[PBEsol+DMFT] alpha-titanium (space group No. 194), shear strain of +4.5% between the [11-20] and [1-100] directions: theoretical band gap = 0.0 eV [measured: unstrained Ti (P63/mmc): band gap = 0 eV (a metal, no gap)]
[r2SCAN meta-GGA] rhombohedral lanthanum aluminium oxide: lowest optical phonon at the zone centre (negative if imaginary) = 33.63 cm⁻¹, mean electronic relative permittivity = 4.398, long-wavelength refractive index (mean over directions) = 2.097, birefringence (extraordinary less ordinary index) = -0.012 [measured: electronic permittivity = 4.51 (perovskite, single crystal, FTIR reflectivity with factorized TO-LO fit), refractive index = 2 (single crystal, at 611 nm)]
[GGA-PBEsol] rocksalt aluminium nitride: volume = 8 Å³ per atom [measured: AlN (P63mc): volume = 10.43 Å³/atom (diffraction)]
[GGA-PBEsol] KCl2 (space group No. 139): volume = 31 Å³ per atom
[GGA-PBEsol] Rh2As2SeS (space group Pm): highest zone-centre vibration of the computed cell = 354.1 cm⁻¹, energy of mixing from RhAsS and RhAsSe in the Pmn21 structure = 11.36 meV/atom
[HSE06 hybrid DFT] Au2AgCuIn2 (space group C2): formation energy = -0.1 eV per atom
[BLYP] MgCdS2 (space group No. 115): volume = 26 Å³ per atom
[SevenNet-l3i5 (machine-learned potential)] CaC2-type strontium acetylide: volume = 19 Å³ per atom [measured: volume = 19.09 Å³/atom (diffraction)]
[r2SCAN meta-GGA] Sr2AsBr (space group No. 166), biaxial ε_∥ = +1.2%, (0001) plane: lattice constant a = 4.607 Å, lattice constant c = 22.00 Å, density = 4.067 g/cm³, mean distance to the nearest neighbour = 3.160 Å, shortest distance from Sr to its first shell of neighbours = 3.083 Å, longest distance from Sr to its first shell of neighbours = 3.393 Å
[HSE06 hybrid DFT] Sn3SiGe4 (space group Pmm2), at 6 GPa: volume = 25 Å³ per atom
[SevenNet-0 (machine-learned potential)] La4YSi2O12 (space group No. 8): highest zone-centre vibration of the computed cell = 661.6 cm⁻¹
[SevenNet-l3i5+D3(BJ) (machine-learned potential)] Ba2BiSbO6 (space group No. 148): volume = 16 Å³ per atom [measured: volume = 15.66 Å³/atom (diffraction)]
[optB88-vdW] TaAlPt3 (space group No. 63) (remark: doubtful: it includes the strain energy of another functional's geometry): formation energy = -0.8 eV per atom
[GGA-PBEsol] half-Heusler TiIrAs (space group F-43m): bulk modulus = 186 GPa
[r2SCAN+rVV10] Pt2AuAl (space group No. 123), same cell size and shape as Pt2CuAl (remark: doubtful): mean Fermi velocity = 3.940 10⁵ m/s
[HSE06 hybrid DFT] K2Ca2PAs (space group P4mm): formation energy = -0.9 eV per atom